GaInNAs(11-20) surface (R3m), 3.7 Å film by DFT (PBE) -> ionization energy 5.19 eV
AlGa2As3(010) surface (Imm2), 18.3 Å film by BLYP+D3(BJ) -> ionization energy 4.78 eV
rhombohedral Sb2Se3, atomically thin sheet, 3 layers by PBE+D3(BJ) -> ionization energy 5.07 eV; vs expt.: Sb2Se3 (orthorhombic, Pbnm setting, Pnma): ionisation energy 5.13 eV ((100) face, XPS valence band edge and secondary electron cut-off)
BN (F-43m), (110) surface, 12.8 Å film by DFT-LDA -> ionization energy 6.92 eV
NbGaO4(010) surface (Cmmm), 10.0 Å film by DFT (PBE) -> ionization energy 7.33 eV
BeZn2SSe2 (P3m1), (11-20) surface, 5.7 Å film by HSE06 hybrid DFT -> ionization energy 6.54 eV
RbLaO2 (R-3m), (11-20) surface, 3.8 Å film by AM05 -> ionization energy 3.02 eV
WMoSe3Te, atomically thin sheet by DFT (PBE) (remark: doubtful) -> ionization energy 4.90 eV
corundum-type In2O3(0001) surface (R-3c), 7.4 Å film by DFT (PBEsol) -> ionization energy 7.24 eV; vs expt.: In2O3 (Ia-3): ionisation energy 8.15 eV
ZnSiN2(11-20) surface (R-3m), 8.5 Å film by DFT (PBEsol) -> ionization energy 5.34 eV
CuSrSb(11-20) surface (P63/mmc), 4.5 Å film by r2SCAN meta-GGA -> ionization energy 3.95 eV
TiZrO4(001) surface (P2/c), 12.7 Å film by DFT-LDA -> ionization energy 6.45 eV
ZrHfSe4 (P21/m), atomically thin sheet, 1 layer by DFT (PBE) -> ionization energy 5.59 eV
BiSbTe3, S(Te) (next to 1 Bi and 2 Sb) in a sheet, 1 in 12 by rSCAN (remark: doubtful) -> ionization energy 5.61 eV
Bi4AsTe4Cl (C2/m), atomically thin sheet, 2 layers by RPBE+D3 -> ionization energy 4.63 eV
Bi2AlGa(11-20) surface (P3m1), 4.5 Å film by DFT (PBEsol) -> ionization energy 4.79 eV